When ScCo4Au (space group F-43m) is calculated with GGA-PBEsol, the volume per atom is 12.9 Å³/atom. We ran GGA-PBEsol on UPdCu4 (space group F-43m) and found that its lattice constant a is 6.931 Å. When a Sb atom occupying a Cr lattice site in C15 TiCr₂ (1 in 16) is calculated with HSE, the density of electronic states g(E) within roughly 0.4 eV on either side of the Fermi level is 0.496 states/eV per atom. When Y₂Cu₆Al (space group P3̄m1) is calculated with SOGGA (remark: doubtful: it includes the strain energy of another functional's geometry), the ΔEf is -0.21 eV per atom. When ScAgZnAl (space group F4̄3m) is calculated with GGA-PBEsol, the ΔEf is -0.36 eV per atom. When a (001)-oriented Ni₆AuZn₅ surface (space group P2/m) (18.7 Å film) is calculated with HSE, the density of electronic states g(E) within roughly 0.2 eV on either side of the Fermi level is 0.248 states/eV per atom. We ran GGA-PBEsol on a neutral Ni vacancy (site 4 of 4) in RhNi4CuAl6 (space group Amm2) (24-atom cell, from the pure elements) and found that its energy of formation is 1.27 eV. Measurements on BaCrO4 (Pnma) find a volume of 15.38 Å³/atom (diffraction). We ran HSE on barium chromate(VI) (space group Pnma) and found that its volume per atom is 15.6 Å³/atom. We ran r2SCAN+SOC on Ta substituting for In (site 2 of 3) in Pt3In2 (space group P63/mmc) (1 in 16) (remark: doubtful: it includes the strain energy of another functional's geometry) and found that its substitution energy is 0.53 eV. When Hf₄Ti₂Al₃C₃ (space group C2/c) is calculated with r2SCAN-L (remark: doubtful: it includes the strain energy of another functional's geometry), the ΔEf is -0.77 eV per atom. We ran vdW-DF2 on the (100) surface of LaIrRhSnP (space group P4/nmm) (8.2 Å film) (remark: doubtful: it includes the strain energy of another functional's geometry) and found that its E_surf is 0.50 J m-2. We ran PBEsol0+SOC on a neutral O vacancy (4-fold site) in Bi2InO4F (space group C2/m) (24-atom cell) and found that its computed width of the largest electronic gap close to EF is 2.470 eV and its computed HOMO-LUMO gap is 2.470 eV. We ran r²SCAN on a neutral Tl vacancy in ThTl2F6 (space group P-62m) (27-atom cell, from the pure elements) and found that its energy of formation is 3.58 eV. When an Al atom occupying a Zn lattice site in Rb₂ZnGeSe₄ (space group I4̄2m) (1 in 4) is calculated with r²SCAN, the substitution energy is 0.25 eV. When the (001) surface of Na3Ca2TaO6 (space group Fddd) (9.8 Å film) is calculated with r2SCAN+rVV10, the CBM depth below vacuum is 0.85 eV. When a (101̄1)-oriented diyttrium triselenide surface (space group R3̄c) (8.8 Å film) is calculated with HSE, the computed energy gap is 2.81 eV. When FeGe3 (space group P-1) is calculated with r²SCAN, the volume per atom is 15.7 Å³/atom. When a neutral Au vacancy in HfPdAu2 (space group Pmmn) (32-atom cell) is calculated with optPBE-vdW, the density of electronic states g(E) within roughly 0.4 eV on either side of the Fermi level is 0.443 states/eV per atom. We ran r²SCAN on a (101̄0)-oriented Y₃Bi₂S surface (space group P3̄m1) (14.6 Å film) (remark: doubtful) and found that its density of electronic states g(E) within roughly 0.2 eV on either side of the Fermi level is 0.404 states/eV per atom. When a (110)-oriented RuFeAl₂ surface (space group Fm3̄m) (4.1 Å film) is calculated with PET-OMat-S (machine-learned potential), the E_surf is 1.89 J m-2. We ran HSE06@PBE on the (100) facet of ferruccite (sodium borofluoride) (10.2 Å film) and found that its CBM depth below vacuum is 1.12 eV. Experimentally, undoped SiO2 (hexagonal, P3121) has a band gap of 8.9 eV (direct). We ran r²SCAN on a Mg atom occupying a Si lattice site in silicon(IV) oxide (space group P6₃22) (1 in 12) and found that its computed width of the largest electronic gap close to EF is 5.560 eV and its computed HOMO-LUMO gap is 0.331 eV. When a (110) surface slab of LaCoPdP₂ (about 8 Å thick ({100} on the underlying tetragonal axes), with Ru for the outermost Co) is calculated with HSE, the workfunction is 3.95 eV. We ran PET-OMat-S (machine-learned potential) on DyAu₂Al₂ (space group P4/nmm) and found that its bulk modulus K is 100 GPa. We ran r²SCAN on a (010)-oriented Ba₂YS₃ surface (space group C2/m) (6.3 Å film) and found that its E_surf is 0.95 J m-2. When Pb substituting for Ta in 2H-TaS2 (space group P63/mmc) (1 in 8) is calculated with rVV10, the substitution energy is 4.85 eV. When Y3ZnAl2 (space group P-3m1) is calculated with MACE-MPA-0 (machine-learned potential), the elastic stiffness c44 is 32.41 GPa, the ν (Hill average) is 0.249, the polycrystalline longitudinal elastic wave velocity vl is 4.940 km/s, the aggregate shear-wave velocity VS is 2.857 km/s and the Debye temperature from elastic constants is 329.8 K. We ran MS-B86bl on a neutral Hf antisite on the Ga site in HfVGaN (space group P3̄m1) (32-atom cell, from the pure elements) (remark: doubtful: it includes the strain energy of another functional's geometry) and found that its energy of formation is 1.23 eV. When a sheet of YPSe4 (space group P-1) (1 layer) is calculated with r2SCAN+D3(BJ), the ΔEf is -0.94 eV per atom. We ran BEEF-vdW on a (001)-oriented CaNiGa₄ surface (space group Pmma) (20.5 Å film) and found that its density of electronic states g(E) within roughly 0.2 eV on either side of the Fermi level is 0.308 states/eV per atom. We ran r2SCAN+D3(BJ) on SrRhF6 (space group R-3m) and found that its maximum local spin moment is 0.595 μB. As measured, AlN (P63mc) has a band gap of 6.2 eV (2H, direct). We ran HSE12s on aluminium nitride and found that its computed width of the largest electronic gap close to EF is 5.816 eV and its computed HOMO-LUMO gap is 5.816 eV.